First-principles data

Formula & Space group & System & Method & Calculated E_g [eV] & lab value \\
\hline
Ag5In4 & I4/mmm & - & PBEsol & 0.0 & - \\
Al2In3Sb3As2 & Cm, no. 8 & - & HSE06 & 0.8 & - \\
CdO & Fm-3m & -3% uniaxial strain along [001] & optB88-vdW & 0.0 & unstrained CdO (Fm-3m): band gap 0.8 eV \\
Ni3VTi2 & R-3m, no. 166 & cell parameters taken from Zr2VNi3 & MVS & 0.0 & - \\
In2Li3 & R-3m, no. 166 & -1% (0001) biaxial strain & r²SCAN & 0.0 & - \\
InAu6Ge & I4/mmm, no. 139 & - & WC & 0.0 & - \\
MnCo4AgSe8 & F-43m, no. 216 & - & PBEsol+DMFT & 0.0 & - \\
Hf3PO & Cmcm, no. 63 & cell parameters taken from Hf3PN & optPBE-vdW & 0.0 & - \\
NiRhVTa5 & P1, no. 1 & - & PBEsol & 0.0 & - \\
Pb2SiO4 & Pnma, no. 62 & at a pressure of 7.5 GPa & DD-RSH-CAM & 4.7 & - \\
ScYGe & I4/mmm, no. 139 & - & PBEsol & 0.0 & - \\
In2Ni2Rh4BC & I4/mmm, no. 139 & - & SCAN & 0.0 & - \\